First-principles data

Task: estimate the DFT (r2SCAN) result for a sheet of BiSbSeTe2 (+4.5% uniaxial strain in its plane, at right angles to a shortest lattice vector, other dimensions held).
Answer: E_vac − E_CBM 4.86 eV

Q: What does DFT (r2SCAN) give for β-lithium orthophosphate (Pmn2₁) (remark: doubtful: it includes the strain energy of another functional's geometry)?
A: The enthalpy of formation is -2.65 eV atom⁻¹.
In the lab, Li3PO4 (Pmn21) shows a formation enthalpy of -2096 kJ/mol (powder, 298.15 K, evaluated thermochemical data).

Q: What does HSEsol give for MgZn4O5 (I-4m2) (-2.25% uniaxial strain along [001])?
A: The computed Eg (direct) is 2.694 eV.
Experimentally, Zn0.8Mg0.2O (alloy, Fm-3m) has a smallest direct gap of 4.73 eV (film, abstract says band gap).

Q: What does TPSS give for Co₂NiCu₂ (Immm)?
A: The density of states within about 0.2 eV of the Fermi energy is 0.843 states/eV per atom, the DOS spin polarization near EF is -57.87 % and the maximum spin magnetic moment on a single atom is 1.593 Bohr magnetons.

Task: estimate the DFT-PBEsol result for Lu2Sc2Si3 (P-6m2).
Answer: mean atomic volume 24.4 Å³/atom

Task: estimate the DFT-PBEsol result for MnCoPd₃Ni₃ (P4̄m2) ((001) in-plane biaxial strain of +0.5%).
Answer: net spin moment 1.05 μB per atom

Q: What does CHGNet 0.3.0 (machine-learned potential) give for fcc hafnium metal?
A: The aggregate compressional wave velocity VP is 3.079 km s⁻¹, the isotropic aggregate VS is 0.883 km s⁻¹ and the Debye temperature from elastic constants is 106.3 K.
In experiments on Hf (P63/mmc), the longitudinal speed of sound is 3.84 km/s (polycrystal). In experiments on Hf (hcp, P63/mmc), the transverse speed of sound is 2000 m/s, or 2 km/s. In experiments on Hf (phase not stated), the Debye temperature is 252 K (low-temperature limit, approximate).

Q: What does DFT-PBE give for δ′-niobium(III) nitride (P6₃/mmc) (under an applied pressure of 15 GPa)?
A: The lattice constant a is 2.940 Å, the c-axis length is 5.484 Å, the theoretical density is 8.649 g/cm³, the average nearest-neighbor distance is 2.182 Å, the minimum distance from N to its nearest neighbors is 2.182 Å and the longest N–neighbour distance in the first coordination sphere is 2.182 Å.
Experiment gives NbN (NaCl type, Fm-3m) at ambient pressure a density of 8.4 g/cm³. Experiment gives NbN (δ', anti-NiAs type, P63/mmc) at ambient pressure a = 2.968, c = 5.549 Å (298 K).

Task: estimate the LAK result for Li₃In₂CoO₆ (C2/m) (remark: doubtful).
Answer: mh* (harmonic average over directions) 4.548 mₑ

Q: What does hybrid DFT (HSE06) give for β-trisilicon tetranitride?
A: The computed band gap is 5.76 eV.
As measured, Si3N4 (amorphous) has a band gap of 5.0 eV (stoichiometric).

Task: estimate the PET-MAD-S 1.6 (machine-learned potential) result for TiSiC₂ (P6₃mc) (biaxially strained by +3% in the (0001) plane, cell otherwise fixed).
Answer: lowest zone-center optical phonon frequency (negative if imaginary) 126.8 cm^-1

Q: What does DFT-PBEsol give for Al₄AsN₃ (P4̄3m)?
A: The mean atomic volume is 13.0 Å³/atom.

Task: estimate the DFT (r2SCAN) result for ZrNbN2 (Imma) (+1% uniaxial strain along [100], other dimensions held).
Answer: density of states within about 0.4 eV of the Fermi energy 0.391 states/eV per atom, E_strained − E_unstrained 1.566 meV per atom and uniaxial stress σ (positive in tension) 4.726 GPa

Q: What does DFT (LDA) give for Ge₂STe (Pm) ((001) in-plane biaxial strain of +0.8%)?
A: The mean atomic volume is 23.8 Å³/atom.

Q: What does DFT-PBEsol give for MgSnH₃ (Cmcm) (under an applied pressure of 2 GPa)?
A: The lattice constant a is 3.818 Å, the cell parameter along the b axis is 12.52 Å, the c-axis length is 4.796 Å, the theoretical density is 4.231 g/cm³, the average nearest-neighbor distance is 1.999 Å and the minimum distance from Sn to its nearest neighbors is 2.185 Å.

Task: estimate the DFT-PBEsol result for ZrAu₂ (I4/mmm).
Answer: mean atomic volume 18.2 Å³/atom